[r2SCAN+D3(BJ)-ATM] orthorhombic Br3FK2V (Immm) (remark: not the ground state): cell volume per atom = 26.2 Å³ per atom
[r²SCAN] hexagonal AgNa3Te (P6_3/m): lowest zone-centre optic mode frequency (negative when imaginary) = -33.38 cm-1
[PBEsol] CsNaOsO4 (I-4), -1% biaxial strain in the (100) plane (remark: without LO-TO splitting): maximum zone-center phonon frequency (no LO-TO splitting) = 888 cm-1
[HSE06] delta-Al3Ni2 (P-3m1), strained +0.75% in shear between [0001] and [11-20]: lowest zone-centre optic mode frequency (negative when imaginary) = 205.0 cm-1
[HSEsol] LuCuSi (P63mc): N(E) within ~0.2 eV of E_F = 0.103 states/eV per atom
[PBEsol] trigonal CuTe2Y (P-3m1) (remark: without LO-TO splitting): maximum zone-center phonon frequency (no LO-TO splitting) = 189 cm-1
[PBEsol] BeCdSe2 (Cm): bulk modulus B = 63 GPa
[PBEsol] orthorhombic Ba2GeSe4 (Ama2), (001) biaxial strain, ε = -2.4% (remark: without LO-TO splitting): maximum zone-center phonon frequency (no LO-TO splitting) = 273 cm-1
[PBEsol] Ca4BiTe2Br (I4/mmm), at 1 GPa: calculated E_g = 0.85 eV
[optB88-vdW] orthorhombic BrF3PdRb2 (Amm2) (remark: doubtful): harmonic average of the effective mass of holes over crystal directions = 2.442 m₀
[PBEsol+SOC] orthorhombic FrHgLiSeTe (C222_1): calculated E_g = 0.46 eV
[PBEsol+SOC] orthorhombic Al3V2Zn3 (C222): net magnetic moment μ = 0.04 μB/atom
[LAK] tetragonal Ag2Pt3Zn (P4/mmm) (remark: doubtful: it includes the strain energy of another functional's geometry): ΔH_f = -0.21 eV atom⁻¹
[LDA] rhombohedral rubidium iodate (R3m): calculated minimum direct energy gap = 1.016 eV [measured: optical gap 4.0 eV (at an unstated temperature)]
[MS-B86bl] hexagonal Ga5PtSc3 (P-62m): cell volume per atom = 17.5 Å³ per atom
[HSE06+D3(BJ)] Ga4TeSe2S (Cm): harmonic average of the effective mass of holes over crystal directions = 0.325 m₀, modulus of rigidity (Hill average) = 23.27 GPa, E_VRH = 57.34 GPa, highest Gamma-point phonon wavenumber of the calculated cell = 327.2 cm-1, isotropic Poisson ratio (VRH) = 0.232